Calculated properties

r²SCAN run on hafnium cobalt phosphide Hf4CoP [P4/mcc, #124] finished: shear modulus μ = 52 GPa, Young's modulus = 140 GPa
r²SCAN run on CoCrO4 [I41md] finished: volumetric mass density = 5.42 g/cc, cohesive energy E_c = 4.91 eV per atom, density of states at the Fermi level = 0.174 per eV per atom; vs experiment: CoCrO4 (phase not stated): density = 4 g/cm³ (298 K)
r2SCAN+rVV10 run on AuCN (aurous cyanide) [P6mm, #183] finished: magnetization M = 0.00 μB per atom
G0W0@r2SCAN, before the exciton run on benitoite-type BaTiSi3O9 finished: computed G₀W₀ quasiparticle gap (excitonic effects neglected) = 6.16 eV
HSEsol run on CsYCdSe3 [Cmcm] finished: computed minimum direct band gap = 3.07 eV, volumetric mass density = 5.13 g/cc, E_hull (compound itself excluded from the hull) = -5 meV atom⁻¹; vs experiment: optical gap = 2.54 eV (for light along the 11.1 Å axis, at an unstated temperature, by optical absorption, on a single crystal), density = 5.114 g/cm³ (orthorhombic, 153 K, calculated from X-ray cell)
GGA-PBE run on SnRu2TeS2 [Pc] finished: volumetric mass density = 7.45 g/cc, cohesive energy E_c = 4.58 eV per atom
r²SCAN run on LiGeBO4 [I-4, #82] finished: computed minimum direct band gap = 5.77 eV
r2SCAN+D4 run on Bi2O3 (bismuth trioxide) [Pnma, #62] finished: atomic volume = 16.2 A^3/atom; vs experiment: Bi2O3 (P-421c): volume = 16.91 Å³/atom (diffraction)